Computed values

compound, space group, system, theory, remark, result, measured
zirconium nitride Zr₂N, P4₂/mnm, "(001) slab, slab thickness = 8.2 Å", PW91, doubtful: it includes the strain energy of another functional's geometry, surface energy 2.20 J m⁻², -
ordered Sc₀.₂In₀.₄Al₀.₄N, R3m, "cadmium replacing aluminum (site 1 of 2), dopant: Cd, 25%", PBEsol, "doubtful: the moment doesn't fit the electron count, so bands are partly filled on this k-mesh", total spin magnetic moment of the cell 0.646 μB; largest atomic spin magnetic moment 0.401 μB, -
ordered InP₀.₆Sb₀.₄, Cm, -, r2SCAN, -, length of lattice vector a 14.41 Å; lattice constant b 4.359 Å; c-axis length 10.68 Å, -
ordered Si₀.₇₅Ge₀.₂₅O₂, C2/m, -, PBEsol, -, average bond length from Si to its 6 closest atoms 1.788 Å, -
ordered Cd₀.₅Hg₀.₅S(100) surface, Pca2₁, slab thickness = 7.2 Å, HSE06@PBE, -, calculated E_gap 2.16 eV, -
magnesium zinc sulfide MgZn₂S₃, Cm, "neutral zinc vacancy (site 2 of 4), periodic cell with 36 atoms", PBE, "doubtful: the moment doesn't fit the electron count, so bands are partly filled on this k-mesh", total spin magnetic moment of the cell 1.806 μB; largest atomic spin magnetic moment 0.258 μB, -
MgZn7O8, Amm2, "neutral Zn vacancy (site 2 of 4), 32-atom cell, from the pure elements", r2SCAN, -, E_f 6.07 eV, -
Sc₃In₄GaBAl₃N₁₂, P3, -, r2SCAN+D3(BJ)-ATM, -, V/N 12.5 A^3/atom, -
FeSnAs, Pmn21, "(100) surface, 4.5 Å film", PBEsol, doubtful, average nearest-neighbor distance 2.261 Å; film thickness measured between the outermost atomic centers 3.012 Å; minimum nearest-neighbour distance 1.992 Å, -
NbMoS2Se2, P-6m2, "neutral Mo-on-Nb antisite, 24-atom cell", rev-vdW-DF2, doubtful, DOS near E_F (about ±0.4 eV) 0.342 states/eV per atom, -
W, -, "film, in (001) orientation,, about 8 Å thick, with molybdenum in place of the outermost tungsten", PBEsol, -, average nearest-neighbor distance 2.508 Å; out-of-plane distance between the outermost atoms 7.229 Å; separation between a replacement atom and the closest atom in the rest of the thin film 2.340 Å, -
SiO₂(100) surface, I4₁/amd, slab thickness = 7.0 Å, PET-OMat-S (machine-learned potential), -, surface energy 1.11 J m⁻², "SiO2 (amorphous): mean surface energy = 0.26 J/m² (296 K, total surface energy, anhydrous, heat of solution)"
ordered BiSbSe₁.₅Te₁.₂₅S₀.₂₅, Pm, -, PBE+D3(BJ), -, V/N 29.2 A^3/atom, -
ordered YSc₁.₅Al₀.₅InN₄, Pmm2, -, PBE, -, average bond length from Al to its 6 closest atoms 2.214 Å, -
Li2CuO2, Immm, "(010) surface, 5.5 Å film", PBE, -, E_vac − E_F 3.42 eV, -
niningerite (MgS), -, "(001) slab, slab thickness = 12.9 Å", PBE, -, EA 2.79 eV, -
indium gallium aluminum arsenide InGaAlAs₃, Imm2, "(010) slab, slab thickness = 6.2 Å", PBE, -, average nearest-neighbor distance 2.525 Å; film thickness measured between the outermost atomic centers 4.776 Å; minimum nearest-neighbour distance 2.472 Å, -
β-Sn, -, -, PBEsol, -, V/N 26.9 A^3/atom, "volume = 27.06 Å³/atom (298 K, diffraction)"
ordered Hf₀.₅Ti₀.₅O₂, -, "film, in (100) orientation,, about 8 Å thick, with sulfur in place of the outermost oxygen", r2SCAN, -, calculated E_gap 3.28 eV, -
ordered Mo₀.₂₅W₀.₇₅Te₂, -, 2D sheet, PBEsol, -, average nearest-neighbor distance 2.708 Å; out-of-plane distance between the outermost atoms 3.617 Å; length of lattice vector a 6.990 Å; average bond length from Mo to its 6 closest atoms 2.706 Å; average bond length from W to its 6 closest atoms 2.711 Å, -
TiTa3NbC5, R3m, -, MACE-MPA-0 (machine-learned potential), -, C44 234.0 GPa, -
zirconium platinum silicide ZrPt₃Si₄, Pm, "neutral platinum vacancy (site 1 of 3), periodic cell with 32 atoms", r2SCAN, -, mean outward displacement of first-shell atoms from the defect site -0.179 Å; largest host-atom relaxation distance 1.482 Å, -
ordered Hf₀.₅Ti₀.₅N, P4/mmm, "tantalum replacing hafnium, 1 in every 8 substituted", PBEsol, -, DOS near E_F (about ±0.4 eV) 0.385 states/eV per atom, -
ordered LiTa₀.₅Nb₀.₅O₃, R3, -, PBE, -, length of lattice vector a 5.250 Å; c-axis length 14.47 Å, -
ordered Sn₀.₅Ge₀.₅S₀.₅Se₁.₅, Cm, "2D sheet, 1 ML", r2SCAN+D3(BJ), doubtful, EA 5.70 eV, -
spinel Ga₂CdO₄, Fd3̄m, "neutral antisite cadmium on the gallium sublattice, 28 atoms per supercell, pure elements as reference", r2SCAN, -, E_f 3.98 eV, -
Hf2Te3S3, Pm, "sheet, 2 layers", PBE+D3(BJ), -, average nearest-neighbor distance 2.615 Å; out-of-plane distance between the outermost atoms 16.37 Å; mean spacing of neighbouring layers 9.586 Å, -
Mn₂P₂As₃Cl₃, P31m, "2D sheet, 1 ML", rev-vdW-DF2, -, DOS near E_F (about ±0.2 eV) 0.281 states/eV per atom; spin polarization near the Fermi level 99.97 %; largest atomic spin magnetic moment 3.771 μB, -
rutile IrO₂(001) surface, -, slab thickness = 4.8 Å, rVV10, -, E_vac − E_F 5.06 eV, -
Cd₂Ni₅Zn₅ intermetallic, P3̄m1, -, PBEsol, -, DOS near E_F (about ±0.4 eV) 0.642 states/eV per atom, -
ordered Sn₀.₅Ge₀.₅Se, -, 2D sheet, revTPSS, doubtful: it includes the strain energy of another functional's geometry, mixing energy relative to isostructural GeSe and SnSe sheets 7.419 meV atom⁻¹, -
LuThAl6, P-6m2, -, r2SCAN+SOC, doubtful, mixing energy relative to ThAl₃ and LuAl₃ in the P63/mmc structure 19.61 meV atom⁻¹, -